DFT results

[optB88-vdW] Pd3HgC (Pm-3m): N(E) within ~0.2 eV of EF = 0.697 states/eV per atom
[LAK] sodium ferrite (C2/m), +1.5% biaxial strain in (001), no Poisson relaxation: net spin moment = 0.00 Bohr magnetons per atom; vs lab value: unstrained NaFeO2 (R-3m): saturation moment per atom 1.25 μB (in a saturating field, pulsed-field magnetization to 25 T)
[mBJ] Zr3Hf2O10 (I4/mmm): electron band mass = 1.15 m0
[GGA-PBEsol] nitratine (sodium nitrate), under +2.25% shear between [0001] and [11-20]: strain energy per atom = 0.308 meV atom⁻¹, tangential stress = 0.321 GPa
[PET-OMat-S (machine-learned potential)] CuAuMg6 (P4/mmm): second-order elastic constant C44 = 37.19 GPa
[vdW-DF-cx] selenium (Pm-3m): bulk modulus B = 74 GPa; vs lab value: Se (hexagonal, P3121): bulk modulus 9.1 GPa (298 K)
[PBE+D3(BJ)] NbWS2Se2 (P3m1): N(E) within ~0.2 eV of EF = 0.465 states/eV per atom
[GGA-PBEsol] beta′-ZnAu: N(E) within ~0.2 eV of EF = 0.231 states/eV per atom, mean magnitude of the group velocity on the Fermi surface = 14.83 10⁵ m/s, melting point = 845.2 K; vs lab value: melting point 760 °C